Computed values

When AuSbSe₂ [R3̄m] is calculated with PET-OMAD-S (machine-learned potential), the average volume per atom is 30 Å³/atom. When Zn3SSe2 [I-4m2] is calculated with Stillinger-Weber (force field), the average volume per atom is 22 Å³/atom. When MgCd₂ZnSe₄ [P4̄2m] is calculated with r2SCAN meta-GGA, the average volume per atom is 27 Å³/atom. When MnFe₂In [Fm3̄m] is calculated with DFT (PBEsol) (remark: not the ground state), the average volume per atom is 13 Å³/atom. We ran SG4 on CoSi [Pnma] and found that its average volume per atom is 11 Å³/atom. When Y₂InBiO₇ [Ama2] is calculated with DFT (PBEsol), the average volume per atom is 13 Å³/atom. We ran MACE-MPA-0 (machine-learned potential) on Sr₅In [R32] and found that its average volume per atom is 45 Å³/atom. We ran HSE06 hybrid DFT on Li₃CeBi₂ [P3̄m1] ((101̄0) in-plane biaxial strain of -0.75%) and found that its average volume per atom is 24 Å³/atom. Experiment gives unstrained Li3CeBi2 (P-3m1) a volume of 23.63 Å³/atom (200 K, diffraction).